Calculated properties

DFT-PBE predicts that the MgSiO₃(001) surface [C2/m, No. 12] (22.2 Å slab) has an average distance from each atom to its closest neighbor of 1.708 Å, a film thickness measured between the outermost atomic centers of 21.06 Å and a shortest interatomic contact of 1.596 Å.

DFT-PBE predicts that lanthanum incorporated on the strontium sublattice (LaSr) in SrB₄S₇ [Pmn2₁, No. 31] (1 out of 4) (remark: doubtful: it includes the strain energy of another functional's geometry) has a ΔE_sub of 0.95 eV.

RPBE predicts that the CoCu₂(001) surface [I4/mmm, No. 139] (16.9 Å slab) has a density of electronic states g(E) within roughly 0.2 eV on either side of the Fermi level of 0.853 states/eV per atom, a spin polarization near E_F of -61.93 % and a max. atomic spin moment m_s of 1.698 μ_B.

PBEsol+D3(BJ) predicts that the Ga₂S₂Se(100) surface [Imm2, No. 44] (7.5 Å slab) has an electron affinity χ of 3.98 eV.

DFT-PBEsol predicts that PdGa₅ [I4/mcm, No. 140] (remark: doubtful) has a density of electronic states g(E) within roughly 0.4 eV on either side of the Fermi level of 0.242 states/eV per atom.

DFT-r2SCAN predicts that ZnHgSTe [P3m1, No. 156] has a mean atomic volume of 27.3 Å³ per atom.

Experimentally, TiO2 (P42/mnm) has a volume of 10.41 Å³/atom (diffraction). DFT-PBEsol predicts that TiO₂ [P4₂/nmc, No. 137] has a mean atomic volume of 9.7 Å³ per atom.

PBE+D3(BJ) gives an atomically thin sheet of ZrPCl [P3m1, No. 156] (number of layers: 2) (remark: doubtful) an electron affinity χ of 3.75 eV.

r2SCAN+SOC gives the hcp Ru(0001) surface (12.7 Å slab) a density of electronic states g(E) within roughly 0.2 eV on either side of the Fermi level of 0.945 states/eV per atom.

As measured, Rb3Sb (P63/mmc) has an ionisation energy of 2.2 eV (film, effective photoemission threshold of photocathode). r2SCAN+D4 predicts that the hexagonal Rb₃Sb(0001) surface [P6₃/mmc, No. 194] (22.3 Å slab) has an ionization energy of 2.07 eV.

DFT-PBEsol predicts that Cs₂SiSe₃ [C2/m, No. 12] has an a of 14.12 Å, a unit cell dimension b of 7.310 Å, a lattice parameter c of 10.25 Å and a lattice angle β of the conventional cell of 124.9 degrees.

DFT-r2SCAN gives chlorine incorporated on the selenium sublattice (ClSe) (next to 2 Mo and 1 W) in NbW₂MoSe₈ [Pmm2, No. 25] (1 out of 16) (remark: doubtful: the average over energy may be far from the value at the Fermi level itself, and can even change the other way) a density of electronic states g(E) within roughly 0.4 eV on either side of the Fermi level of 0.275 states/eV per atom.

DFT-PBE predicts that a neutral C-on-Ge antisite (next to 1 C) in Ge5C [P-62m] (36-atom cell, C-rich) has a formation enthalpy of 2.84 eV.

DFT-PBE predicts that the RbMoRuAs₂(100) surface [I-4m2, No. 119] (3.9 Å slab) has a surface formation energy of 0.98 J m-2.

Experiment gives Mg0.5Zn0.5O (alloy) a band gap of 4.5 eV (film, metastable solid solution). DFT-r2SCAN gives a neutral Mg-on-Zn antisite in MgZnO2 [P-4m2] (64-atom cell) a calculated largest energy gap near the Fermi level of 2.595 eV and a calculated highest occupied to lowest unoccupied eigenvalue gap of 2.595 eV.

DFT-PBE predicts that MgZnGe₂O₆ [R3, No. 146] (remark: doubtful) has a hole effective mass m_h* harmonically averaged over directions of 2.629 m_e.

DFT-HSE06 predicts that Mg₄Sn₃SiN₈ [R3m, No. 160] has a calculated E_g of 0.91 eV.

RPBE+D3 predicts that CdZnSiS₄ [Imma, No. 74] has a mean atomic volume of 19.5 Å³ per atom.

LAK predicts that the SnGeTe₂(010) surface [Cm, No. 8] (8.6 Å slab) has an electron affinity χ of 3.81 eV.

When InBr (Cmcm) is measured, the band gap is 2.13 eV (an indirect exciton gap, at 2 K, by wavelength-modulated absorption, on a single crystal). LAK predicts that Pb substituting for In in InBr [Cmcm] (1 in 12) has a calculated largest energy gap near the Fermi level of 1.052 eV and a calculated highest occupied to lowest unoccupied eigenvalue gap of 0.000 eV.

DFT-PBE predicts that the Hf₂CN(010) surface [C2/m, No. 12] (4.9 Å slab) has a workfunction of 3.52 eV.

Measurements on SnS2 (P-3m1) find an ionisation energy of 6.54 eV. MS2 predicts that the SnS₂(110) surface [I-42d, No. 122] (7.8 Å slab) has an ionization energy of 6.74 eV.

DFT-PBEsol gives Pb substituting for Bi in a sheet of BiSbTe3 (1 in 4) a workfunction of 5.07 eV.

DFT-PBE gives the Sn₂GeSi(11-20) surface [P3m1, No. 156] (6.4 Å film with H-terminated surfaces) a surface formation energy with respect to the bulk and H₂ molecules of 0.165 J m-2.